Computed values

Ga2SeS in R3m (+2% biaxial strain in the (0001) plane) was studied in PBEsol on HSE06 bands + spin-orbit coupling, where its electron mobility at 300 K (mean over directions) equals 592.6 cm²/(V s), its electron mobility at 300 K (in the strained plane, on average) equals 590.6 cm²/(V s), its electron mobility at 300 K (normal to the strained plane) equals 596.5 cm²/(V s), its hole mobility at 300 K (mean over directions) equals 90.64 cm²/(V s), its hole mobility at 300 K (in the strained plane, on average) equals 34.35 cm²/(V s) and its hole mobility at 300 K (normal to the strained plane) equals 203.2 cm²/(V s). When Ga2SeS (alloy, P63/mmc) is measured, the electron mobility is 80 cm²/(V s) (1.5e+12 carriers per cm³, 295 K, Hall mobility, Hall effect).
BeH₂ in I-42d was studied in PBEsol on HSE06 bands + spin-orbit coupling, where its electron mobility at 300 K (mean over directions) equals 196.6 cm²/(V s), its electron mobility at 300 K (in the basal plane) equals 174.7 cm²/(V s), its electron mobility at 300 K (along c) equals 240.3 cm²/(V s), its electron mobility at 300 K (along the stress) equals 174.7 cm²/(V s), its electron mobility at 300 K (across the stress, on average) equals 207.5 cm²/(V s) and its hole mobility at 300 K (mean over directions) equals 78.51 cm²/(V s).
YSH in P-6m2 was studied in PBEsol on HSE06 bands + spin-orbit coupling, where its electron mobility at 300 K (mean over directions) equals 265.0 cm²/(V s), its electron mobility at 300 K (in the basal plane) equals 312.4 cm²/(V s), its electron mobility at 300 K (along c) equals 170.1 cm²/(V s), its electron mobility at 300 K (in the strained plane, on average) equals 241.3 cm²/(V s), its electron mobility at 300 K (normal to the strained plane) equals 312.4 cm²/(V s) and its hole mobility at 300 K (mean over directions) equals 314.4 cm²/(V s).
Li₂SrGeS₄ in I-42m was studied in PBEsol on HSE06 bands + spin-orbit coupling, where its electron mobility at 300 K (mean over directions) equals 67.49 cm²/(V s), its electron mobility at 300 K (in the basal plane) equals 67.18 cm²/(V s) and its electron mobility at 300 K (along c) equals 68.12 cm²/(V s).